Calculated properties

Crystal	Space group	Case	Functional	Remark	Result	experiment
Cd2Zn6S7Se	Cm	-	PBEsol+D3(BJ)	-	volume 21 Å³ per atom	-
orthorhombic ordered ZnS0.25Se0.5Te0.25	No. 39	-	HSE06@PBE	-	computed band gap 2.0 eV	-
WMo2ReSe8	-	atomically thin sheet, on the lattice of WMo2ReS8	GGA-PBE	-	density of states within about 0.2 eV of the Fermi level 0.472 states/eV per atom	-
B2HfO5	P21/c	+6.75% shear strain between [001] and [010]	GGA-PBE	-	mean distance to the nearest neighbour 1.537 Å; shortest distance from O to its first shell of neighbours 1.427 Å; longest distance from O to its first shell of neighbours 1.560 Å	-
orthorhombic Sr2MnNiO5	No. 46	-	PBE+U	-	lattice constant a 16.09 Å; lattice constant b 5.613 Å; lattice constant c 5.538 Å	-
rhombohedral YGa3O6	No. 146	-1% biaxial strain in the (0001) plane	GGA-PBE	doubtful	hole mass (harmonic mean over directions) 2.947 m_e	-
4H-zinc selenide	-	-	PBEsol+D3(BJ)	-	computed smallest direct gap 1.078 eV	ZnSe (cubic, F-43m): band gap = 2.67 eV (300 K)
monoclinic ScLuTa2O8	No. 3	-	GGA-PBE	-	volume 12 Å³ per atom	-
trigonal InGaAlN3	No. 156	-	RPBE	-	formation energy -0.3 eV per atom	-
monoclinic HfMoO5	No. 6	-1.5% uniaxial strain along [100]	PET-MAD-S 1.6+D3(BJ) (machine-learned potential)	-	energy relative to the unstrained cell 1.285 meV/atom; uniaxial stress, positive in tension -2.059 GPa	-
MgHf2O5	Cmcm	-0.5% biaxial strain in the (010) plane	GGA-PBEsol	-	volume 13 Å³ per atom	-
monoclinic Tl2Y2S3O	No. 6	-2% biaxial strain in the (001) plane	HSE06@PBE	-	computed smallest direct gap 2.437 eV	-
monoclinic ordered W0.125Mo0.875	No. 10	+2.4% shear strain between [001] and [010]	GGA-PBEsol	-	density of states within about 0.2 eV of the Fermi level 0.631 states/eV per atom; energy relative to the unstrained cell 3.142 meV/atom; shear stress 2.838 GPa	-
trigonal GaAlInP3	No. 156	-	GGA-PBEsol	-	mean electron effective mass 0.12 electron masses	-
tetragonal Ba2VNbO6	No. 123	+1.5% uniaxial strain along [001]	MACE-MPA-0 (machine-learned potential)	-	volume 14 Å³ per atom	-
monoclinic ordered WS1.2Se0.8	No. 8	-1.6% biaxial strain in the (001) plane	HSE06@PBE	-	computed smallest direct gap 1.880 eV	-
hexagonal ordered InGa0.5Al0.5Se3	No. 187	-	SevenNet-0 (machine-learned potential)	-	volume 25 Å³ per atom	-
3C-silicon carbide	-	at 2.5 GPa	DFT-LDA	-	volume 10 Å³ per atom	SiC (F-43m) at ambient pressure: volume = 10.35 Å³/atom (diffraction)
YIn3N4	R-3m	-	GGA-PBEsol	without LO-TO splitting	highest zone-center phonon frequency 569 cm⁻¹	-
RbK2Mn3F9	P63/mmc	-	PBE+U	-	formation energy -3.0 eV per atom	-
monoclinic ordered Al0.2Ga0.8P0.2As0.8	No. 8	-	rSCAN	-	mean electron effective mass 0.07 electron masses	-
rhombohedral Co2Cu3	No. 166	+3% biaxial strain in the (0001) plane	GGA-PBEsol	-	volume 11 Å³ per atom	-
orthorhombic CdHgZnTe3	No. 44	+3% biaxial strain in the (001) plane, other dimensions held	r²SCAN	-	mean distance to the nearest neighbour 2.809 Å; shortest distance from Te to its first shell of neighbours 2.738 Å; longest distance from Te to its first shell of neighbours 2.887 Å	-
cubic ordered Cd0.5Zn0.5Ga2O4	No. 216	on the lattice of CdZnIn4O8	GGA-PBEsol	-	computed smallest direct gap 0.957 eV	-